Compound, Symmetry, System, Method, Remark, ω_max(Γ) [1/cm], lab value
ε-ZrH2, I4/mmm, -, PET-OMAD-S (machine-learned potential), without LO-TO splitting, 1250, -
A15 Ta3Au, Pm-3n, -, PET-OMAD-S (machine-learned potential), without LO-TO splitting, 230, -
2H-tin disulfide, "P-3m1, #164", at 6 GPa, PET-OMat-S+D3(BJ) (machine-learned potential), without LO-TO splitting, 341, "SnS2 (P-3m1) at ambient pressure: highest zone-centre phonon 339 cm⁻¹ (single crystal, room-temperature far-infrared reflectivity)"
ordered Ga0.25Al0.75Sb, "P-4m2, #115", -, PET-OMAD-S (machine-learned potential), without LO-TO splitting, 337, -
MoSi2-type Ti2Pd, -, -1.5% biaxial strain in the (001) plane, MACE-MPA-0 (machine-learned potential), without LO-TO splitting, 326, -
cubic lithium antimonide, -, -, DFT (PBEsol), without LO-TO splitting, 344, -
2H delafossite AlAuO2, -, -, DFT (PBEsol), without LO-TO splitting, 774, -
MgGeN2, R-3m, -, PET-OMAD-S (machine-learned potential), without LO-TO splitting, 674, -
RuW2MoC4, Pmm2, -, SevenNet-0 (machine-learned potential), without LO-TO splitting, 676, -
antifluorite lithium selenide, "Fm-3m, #225", -, DFT (PBEsol), without LO-TO splitting, 353, -
fluorite-type CoSi2, Fm-3m, at 10 GPa, vdW-DF-cx, without LO-TO splitting, 374, -
sodium chloride, -, +0.75% biaxial strain in the (001) plane, SevenNet-0+D3(BJ) (machine-learned potential), without LO-TO splitting, 176, "NaCl (Fm-3m): highest zone-centre phonon 164 cm⁻¹ (film, far-infrared transmission)"
In2 Li1 Rh1, "Fm-3m, #225", -, PET-OMAD-S (machine-learned potential), without LO-TO splitting, 335, -
hcp magnesium, -, +1% biaxial strain in the (0001) plane, DFT (PBE), without LO-TO splitting, 262, "unstrained Mg (hcp, P63/mmc): highest zone-centre phonon 7.23 THz (290 K, Γ3+ mode, from force-constant fit to measured phonon data)"
Al2 N3 Sc1, "I-4m2, #119", -, PET-OMAD-S (machine-learned potential), without LO-TO splitting, 736, -
GaAl2N3, I4/mmm, +1% uniaxial strain along [100], DFT (PBEsol), without LO-TO splitting, 712, -
As3 Ga4 N1, "P-43m, #215", -, DFT (PBEsol), without LO-TO splitting, 435, -
CsCl-type LiAg, Pm-3m, -1% biaxial strain in the (110) plane, DFT (PBEsol), without LO-TO splitting, 358, -
Al1 Ni1 Rh1 Ti1, "P4mm, #99", -, MACE-MPA-0 (machine-learned potential), without LO-TO splitting, 342, -
Hf1 N3 Nb1 Ta1, "I4mm, #107", -, DFT (PBEsol), without LO-TO splitting, 611, -
AgCuAl, P3m1, -, EAM (force field), without LO-TO splitting, 260, -
gamma-TiAl, P4/mmm, +1.5% biaxial strain in the (001) plane, EAM (force field), without LO-TO splitting, 407, -
K1 Na2 Sb1, "Fm-3m, #225", at 1.5 GPa, DFT (PBEsol), without LO-TO splitting, 158, -
B1 potassium iodide, -, at 4 GPa, DFT (PBEsol), without LO-TO splitting, 151, "KI (Fm-3m): highest zone-centre phonon 101 cm⁻¹ (film, far-infrared transmission)"